Simulation summary

GGA-PBE gives AlIn4N3Sb2 (R3m) (remark: doubtful) a DOS near EF (about ±0.2 eV) of 0.234 states/eV per atom.
MACE-MPA-0 (machine-learned potential) predicts that ZnPbS2 (R-3m) has an elastic constant C11 of 75.26 GPa, an elastic constant C12 of 72.91 GPa, an elastic constant C13 of 51.75 GPa, an elastic constant C33 of 119.5 GPa and an elastic constant C44 of 24.90 GPa.
r²SCAN predicts that carborundum (SiC) (P3m1) has a volume per atom of 10.3 Å3/atom. In the lab, SiC (27-layer polytype, R3m) shows a volume of 10.34 Å³/atom (diffraction).
GFN1-xTB (tight binding) predicts that In2Al2P3As (R3m) (-2.4% biaxial strain in the (0001) plane) has a volume per atom of 23.0 Å3/atom.
vdW-DF-cx predicts that Zn2CuNi (Pmmm) (+1.2% (010) biaxial strain) (remark: without LO-TO splitting) has a maximum zone-center phonon frequency (no LO-TO splitting) of 260 cm-1.
DFT-LDA predicts that PbSnSTe (C2/m) (+0.5% uniaxial strain along [010]) has a volume per atom of 27.3 Å3/atom.
GGA-PBEsol gives FeLa2O4 (Fmmm) (remark: not the ground state) a volume per atom of 13.4 Å3/atom.
PBE+D3(BJ) predicts that GaInO3 (R-3) (+1.6% (0001) biaxial strain) has a calculated minimum vertical band gap of 1.730 eV. As measured, unstrained GaInO3 (β-Ga2O3 type, C2/m) has a band gap of 3.3 eV (approximate).
GGA-PBEsol predicts that Al2YLaO6 (R32) ([11-20] axis strained uniaxially by +3.6%) (remark: doubtful: the cells may differ in a second way, such as a distortion that only some of them made, so their differences needn't come from the stated change) has a softest optical mode frequency at q = 0 (negative if unstable) of -81.47 cm-1 and a mean electronic dielectric constant ε∞ of 4.507.
GGA-PBEsol gives an isolated sheet of CuBrCl a unit-cell parameter a of 3.906 Å, a b of 6.132 Å, an average nearest-neighbour interatomic distance of 2.296 Å and a vertical height h between the lowest and highest atoms of 3.013 Å.
GGA-PBEsol predicts that PbGeC2 (P-4m2) has an elastic constant C13 of 95.13 GPa, an elastic constant C33 of 224.9 GPa, an elastic constant C44 of 117.0 GPa, a Poisson's ratio νH in the Hill approximation of 0.225, a longitudinal acoustic velocity (polycrystalline average) of 5.551 km/s and a vt (polycrystal) of 3.305 km/s.
PBE+D3(BJ) predicts that VWS3Se (P3m1) ([11-20] axis strained uniaxially by +1%) has a unit-cell parameter a of 3.180 Å, a c of 12.09 Å, a theoretical density of 6.394 g/cc, an average nearest-neighbour interatomic distance of 2.391 Å, a shortest S–neighbor distance in the first coordination shell of 2.322 Å and a longest S–X distance (X = first-shell neighbor) of 2.418 Å.
MACE-MPA-0 (machine-learned potential) predicts that cubic caesium lead fluoride (Pm-3m) (+1% (001) biaxial strain) has a volume per atom of 24.0 Å3/atom. As measured, unstrained CsPbF3 (Pm-3m) has a volume of 22.12 Å³/atom (diffraction).
HSE gives Ga2ScBN4 (P3m1) a calculated minimum vertical band gap of 3.633 eV.
r2SCAN+rVV10 gives ordered Mg0.5Zn0.5O (Cm) a calculated band gap Eg of 2.24 eV. When Mg0.5Zn0.5O (alloy) is measured, the band gap is 4.5 eV (film, metastable solid solution).
SevenNet-0 (machine-learned potential) gives ordered Ba0.5Sr0.5Al4 (Cmmm) (+1.6% [100] uniaxial strain, lateral dimensions fixed) an elastic strain energy of 1.012 meV per atom and a uniaxial stress (tension positive) of 0.867 GPa.
GGA-PBE predicts that CuAu2 (P-3m1) (+0.75% (0001) biaxial strain) has a DOS near EF (about ±0.2 eV) of 0.292 states/eV per atom, a mean carrier speed at the Fermi energy of 11.24 10⁵ m/s and an elastic strain energy of 0.750 meV per atom.
MACE-MPA-0 (machine-learned potential) predicts that Ni2Co2Fe3 (Cm) (+4.5% (010) biaxial strain, out-of-plane dimension fixed) has an elastic strain energy of 55.10 meV per atom and a mean in-plane normal stress in the tension-positive convention of 15.22 GPa.
GGA-PBEsol gives ZnBaF2Cl2 (R-3m) a theoretical density of 3.752 g/cc, an average nearest-neighbour interatomic distance of 2.295 Å, a unit-cell parameter a of 5.141 Å, a c of 18.07 Å and a ⟨d⟩ from the Zn site to its 2 NNs of 2.130 Å.
HSE06+D3(BJ)-ATM predicts that TaScBa2O6 (P4/mmm) (-3.6% (001) biaxial strain) has a calculated minimum vertical band gap of 2.660 eV. Experiment gives unstrained TaScBa2O6 (Fm-3m) a band gap of 4.66 eV (powder, diffuse reflectance).
MEAM (force field) gives hcp Al (P63/mmc) (-0.8% biaxial strain in the (0001) plane) a volume per atom of 16.5 Å3/atom. In experiments on unstrained Al (Fm-3m), the volume is 16.60 Å³/atom (diffraction).
RPBE predicts that an isolated sheet of Ti2N2FBr (biaxial strain ε∥ = +0.5%) (remark: doubtful) has an IP of 6.34 eV.
GGA-PBE predicts that theta-tantalum(III) nitride (P-6m2) has a DOS near EF (about ±0.2 eV) of 0.035 states/eV per atom.
GGA-PBEsol gives ordered SiS0.5Se1.5 (C2) a volume per atom of 24.5 Å3/atom.
HSE06@PBE predicts that Zn2SeTe (P3m1) has a calculated band gap Eg of 1.36 eV. As measured, ZnSe0.5Te0.5 (alloy, F-43m) has a band gap of 2.12 eV.
LDA (VWN)+SOC predicts that NiPtMn6N2 (P4/mmm) has a DOS near EF (about ±0.2 eV) of 1.168 states/eV per atom.
GGA-PBEsol gives ordered Sn0.25Ge0.75O2 (C2/m) ([001] axis strained uniaxially by +0.5%) a me* of 0.23 m_0.
MACE-MPA-0 (machine-learned potential) gives In5Zn (R32) (-0.5% (0001) biaxial strain) an elastic strain energy of 0.162 meV per atom and a mean in-plane normal stress in the tension-positive convention of -0.205 GPa.
GGA-PBEsol predicts that rock-salt InN (Fm-3m) has a volume per atom of 12.5 Å3/atom. Experiment gives InN (P63mc) a volume of 15.39 Å³/atom (diffraction).
GGA-PBEsol predicts that Ti2PbSrO6 (I4mm) has a theoretical density of 6.666 g/cc, an average nearest-neighbour interatomic distance of 2.037 Å, a unit-cell parameter a of 5.513 Å, a c of 7.975 Å and a ⟨d⟩ from the Pb site to its 12 NNs of 2.788 Å.
GGA-PBE predicts that ordered Mg0.5Zn0.5Te (P3m1) has a bulk modulus K of 38 GPa.
PBE+D3(BJ) gives ordered AlTe0.25Se0.25S0.5 (P3m1) a bulk modulus K of 31 GPa.